Calculated properties

Calculations on In8Ga6O21 in P63/m with r2SCAN meta-GGA yield a shear elastic modulus of 78 GPa and an elastic modulus of 207 GPa.

With r2SCAN meta-GGA, we obtain for Fe4Si in R-3m a max. atomic moment of 2.60 μ_B, a μ_0M_s of 1.99 T, a Fermi-level spin polarization magnitude of 22 % and a min(E_non-FM) − EFM of 111 meV per magnetic atom.

With r2SCAN meta-GGA, we obtain for AlOsRu6Ti6 in R-3m, No. 166 a shear elastic modulus of 121 GPa and an elastic modulus of 310 GPa.

Calculations on Zn4Sr4Ge19 in I-43m, No. 217 with r2SCAN meta-GGA yield a magnetic moment of 0.0 μB per atom.

With the study of adsorption in HSE06+D4 (starting from r2SCAN's structures), we obtain for the (1 0 0) surface plane of WO3 in Pnma, No. 62 a HSE06-D4 adsorption energy of CO of -0.55 eV.

Calculations on the (110) surface of Ni13Pt11 in I4/mmm with r2SCAN meta-GGA yield a γ_surf of 2.3 J m⁻².

With DFT-LDA, we obtain for SnPdSc in F-43m, No. 216 an atomic volume of 20 A^3/atom.

With r2SCAN+rVV10, we obtain for Pb5Na2Cl12 in C2/m, No. 12 a magnetic moment of 0.0 μB per atom.

With DFT (PBEsol), we obtain for Pt5Ge4 in I4/m, No. 87 a shear elastic modulus of 18 GPa and an elastic modulus of 52 GPa.

Calculations on CsCl-type NiSi with r2SCAN meta-GGA yield a r2SCAN-calculated nitrogen adsorption energy ΔE_N of -0.14 eV.

With the study of a defect (r2SCAN, against HSE06's band edges), we obtain for aluminum replacing zinc in Be4ZnS5 in P2_1, No. 4 a ΔEf of the defect at midgap under optimal growth conditions for its formation of 0.37 eV.

With r2SCAN meta-GGA, we obtain for the (11-1) surface of Ca2PbZrO6 in P-1 a γ_surf of 1.0 J m⁻².

Calculations on RuO2 in I4_1/amd, No. 141 with r2SCAN meta-GGA yield an atomic volume of 12 A^3/atom. In the lab, RuO2 (P42/mnm) shows a volume of 10.45 Å³/atom (diffraction).

With r2SCAN meta-GGA, we obtain for Zr2ScC2N in Immm, No. 71 an atomic volume of 13 A^3/atom.

With r2SCAN meta-GGA, we obtain for Ga3BAs4 in I-42m an optical dielectric constant calculated with r2SCAN of 11.61.

With an optimally tuned hybrid (PBE-based), we obtain for Nb2Hg2O7 pyrochlore a tuned SR EXX fraction of 19.5 % and a spread Ω of the Wannier function used in the optimal tuning of 1.23 Å².

Calculations on Bi8As16O35 in P1, No. 1 with r2SCAN+rVV10 yield an incompressibility of 29 GPa.

Calculations on Y4CaSb4Te in P6_3mc, No. 186 with r2SCAN meta-GGA yield an atomic volume of 31 A^3/atom.

Calculations on MoTl2O4 in C2, No. 5 with r2SCAN+rVV10 yield an atomic volume of 19 A^3/atom. Experiment gives MoTl2O4 (P-3m1) a volume of 19.68 Å³/atom (350 K, diffraction).

Calculations on Sn3Pd2 in P6_3/mmc, No. 194 with r2SCAN meta-GGA yield an atomic volume of 22 A^3/atom.

With r2SCAN+rVV10, we obtain for BaLa2Ir in R3m a particle elongation (Gibbs–Wulff construction) of 1, an ECS flatness of 1.59, an area fraction of the dominant facet family in the Wulff shape of 36 %, a Wulff-averaged surface energy of 0.61 J m⁻² and a Wulff crystal sphericity of 0.88.

With r2SCAN, against HSE06's band edges, we obtain for P on S's site in Cu2CdSiS4 in I-42m a dopant acceptor ionization energy EA − EV of 0.68 eV and a min(ET − EV, EC − ET) for the deepest defect level of 0.68 eV.

Calculations on AlV in P4/mmm, No. 123 with r2SCAN meta-GGA yield an atomic volume of 15 A^3/atom.

With r2SCAN meta-GGA, we obtain for the (10-17) surface plane of Y4Ba3O9 in R32, No. 155 a γ_surf of 1.0 J m⁻².

With r2SCAN meta-GGA, we obtain for Al2Sr2Ge2Te in R-3m, No. 166 a formation energy of -0.9 eV atom⁻¹.

Calculations on fcc Rh with r2SCAN meta-GGA yield a ρ of 12.46 g/cm^3, an E_compound − E_competing phases of 0 meV atom⁻¹, an energy of cohesion of 5.44 eV atom⁻¹ and a DOS at the Fermi level of 1.24 per eV per atom. As measured, it has a density of 12450 kg/m³, or 12.45 g/cm³ (300 K) and a cohesive energy of 556 kJ/mol (enthalpy of atomization).

With r2SCAN meta-GGA, we obtain for Ag2SiSeS2 in Cmc2_1, No. 36 an incompressibility of 56 GPa.

Calculations on CaSiO3 in C2/c, No. 15 with r2SCAN meta-GGA yield a shear elastic modulus of 44 GPa and an elastic modulus of 112 GPa.

Calculations on the (0001) surface plane of AlGaO3 in R32, No. 155 with HSE06, as a correction to r2SCAN (remark: from the mean of two faces 0.3 eV apart) yield a depth of the HSE06 conduction band minimum below the vacuum level of 1.45 eV and an E_vac − E_VBM (HSE06) of 7.51 eV.

Calculations on IrGa3O6 in P2_1/m, No. 11 with r2SCAN meta-GGA yield an incompressibility of 183 GPa.

Calculations on Pd2Zr3LiN in Pmma, No. 51 with r2SCAN meta-GGA yield a magnetic moment of 0.0 μB per atom.

With r2SCAN meta-GGA, we obtain for Ta3Hg2C2 in R-3m an atomic volume of 15 A^3/atom.